At the r2SCAN level, MnPdOSe [Pm, #6] (on the lattice of CrPdOSe) shows a net magnetization of 0.00 μB/atom.
According to PBEsol, Ta4Mo2RuCo [R-3m, #166] (+2% biaxial strain in the (0001) plane, other dimensions held) has a net magnetization of 0.15 μB/atom.
At the PBE level, RuCoSnAl [P4mm, #99] shows a net magnetization of 0.10 μB/atom.
According to PBE+U, Na3Mn2TaO6 [Fddd, #70] has a net magnetization of 0.00 μB/atom.
At the SCAN level, MoTaS3Se [P-6m2] (on the lattice of MoReS3Se) shows a net magnetization of 0.12 μB/atom.
At the r2SCAN level, Na11Ag3Fe2O9 [P3, #143] shows a net magnetization of 0.40 μB/atom.
According to PBE, MnFe2Si [Fm-3m] has a net magnetization of 0.75 μB/atom. Measurements on it find a saturation moment per atom of 0.65 μB (magnetization).
According to r2SCAN, HoPtBi [F-43m, #216] has a net magnetization of 1.26 μB/atom.
According to PBEsol, MnFePtPd [Cmmm] (-2% biaxial strain in the (001) plane) has a net magnetization of 1.75 μB/atom.
At the PBE level, La2ScTiO6 [P4/mmm, #123] (at 8 GPa) (remark: doubtful) shows a net magnetization of 0.03 μB/atom.
At the PBE+U level, Bi4NiGa7O18 [P2, #3] shows a net magnetization of 0.03 μB/atom.
At the PBE+U level, Li2Ni3VO8 [P2/c, #13] shows a net magnetization of 0.21 μB/atom.